With DFT (r2SCAN), we obtain for orthorhombic YNiSn2 (Immm) a cell volume per atom of 21.6 Å^3/atom.

Calculations on tetragonal Fr2VBr6 (I4/mmm) with r2SCAN+U+rVV10 yield a cell volume per atom of 34.1 Å^3/atom.

Calculations on trigonal Y3RuIr2 (P-3m1) with DFT (r2SCAN) yield a cell volume per atom of 19.8 Å^3/atom.

Calculations on rhombohedral Sc4Ru2PdSn (R-3m) with DFT (r2SCAN) yield a cell volume per atom of 18.0 Å^3/atom.

Calculations on La2Ag3Zn (Pmm2) with DFT (r2SCAN) yield a cell volume per atom of 24.2 Å^3/atom.

With DFT (r2SCAN), we obtain for NaLi3GeO4 (I41/a) a cell volume per atom of 10.7 Å^3/atom. In experiments on it, the volume is 10.90 Å³/atom (293 K, diffraction).

With DFT (r2SCAN), we obtain for tetragonal Cu3GeS4 (I-42m) a cell volume per atom of 18.0 Å^3/atom. In the lab, Cu3GeS4 (C2/c) shows a volume of 28.57 Å³/atom (296 K, diffraction).

With DFT (r2SCAN), we obtain for Sc6Ge2PTe3 (C2/m) a cell volume per atom of 22.9 Å^3/atom.

With r2SCAN+rVV10, we obtain for monoclinic Ga2ZrI4Br2 (C2/m) a cell volume per atom of 37.0 Å^3/atom.

With r2SCAN+U+rVV10, we obtain for monoclinic TlAgCrCl6 (C2) a cell volume per atom of 26.9 Å^3/atom.

With DFT (r2SCAN), we obtain for LiBaEuO3 (Cmcm) a cell volume per atom of 15.2 Å^3/atom.

Calculations on monoclinic RbLaTiS4 (P2_1/m) with r2SCAN+rVV10 yield a cell volume per atom of 27.9 Å^3/atom.

With r2SCAN+rVV10, we obtain for Fr3OI (P63/mmc) a cell volume per atom of 41.3 Å^3/atom.

Calculations on orthorhombic CaLaPd10 (Pmmm) with DFT (r2SCAN) yield a cell volume per atom of 18.2 Å^3/atom.

Calculations on orthorhombic Ba2Au3P (Pmm2) with DFT (r2SCAN) yield a cell volume per atom of 27.3 Å^3/atom.

Calculations on orthorhombic NaAlH4 (Cmcm) with DFT (r2SCAN) yield a cell volume per atom of 13.1 Å^3/atom. Measurements on NaAlH4 (I41/a) find a volume of 11.92 Å³/atom (diffraction).

Calculations on orthorhombic RbCa2Cl5 (Immm) with r2SCAN+rVV10 yield a cell volume per atom of 26.5 Å^3/atom.

Calculations on trigonal MgInNpBr6 (P-31c) with r2SCAN+U yield a cell volume per atom of 36.0 Å^3/atom.

Calculations on monoclinic C7H6ClN3 (P2_1/c) with r2SCAN+rVV10 yield a cell volume per atom of 10.2 Å^3/atom.

Calculations on RaCa2(CO3)2F2 (Cmcm) with DFT (r2SCAN) yield a cell volume per atom of 13.6 Å^3/atom.

With DFT (r2SCAN), we obtain for Ca2RhIrO6 (C2/m) a cell volume per atom of 11.2 Å^3/atom.

Calculations on CuIn3 (P21/m) with DFT (r2SCAN) yield a cell volume per atom of 21.6 Å^3/atom.

With DFT (r2SCAN), we obtain for orthorhombic Zr13In3 (Amm2) a cell volume per atom of 22.8 Å^3/atom.

With DFT (r2SCAN), we obtain for Li2MnH5 (Pmn21) a cell volume per atom of 6.8 Å^3/atom.